orthorhombic Co1 W1 [Pmma]; DFT-r2SCAN; mean atomic volume: 13 Å3/atom
tetragonal C1 Hf2 N4 Ti3 [I4mm]; optB86b-vdW; mean atomic volume: 11 Å3/atom
orthorhombic Hg4 Se4 Te1 Zn1 [Imm2], -1% biaxial strain in the (001) plane; SevenNet-l3i5 (machine-learned potential); mean atomic volume: 30 Å3/atom
cubic cesium hexabromouranate(IV) (Cs2UBr6) [Fm-3m]; PET-OMat-S (machine-learned potential); mean atomic volume: 42 Å3/atom
cubic In7 Te1 [Fm-3m], -0.8% uniaxial strain along [111]; DFT-r2SCAN (remark: doubtful: the k-mesh, or the interpolation on it, may be too coarse); mean atomic volume: 28 Å3/atom
TiHf2VO8 [C222], -1% biaxial strain in the (100) plane; CHGNet 0.3.0 (machine-learned potential); mean atomic volume: 13 Å3/atom
tetragonal Cr1 N1 Nb1 [P4/nmm]; MACE-MPA-0 (machine-learned potential); mean atomic volume: 11 Å3/atom [experiment: volume 11.36 Å³/atom (diffraction)]
wurtzite-stannite CZTS, -2.4% biaxial strain in the (010) plane; SevenNet-l3i5 (machine-learned potential); mean atomic volume: 20 Å3/atom [experiment: unstrained Cu2ZnSnS4 (I-4): volume 20.02 Å³/atom (293 K, diffraction)]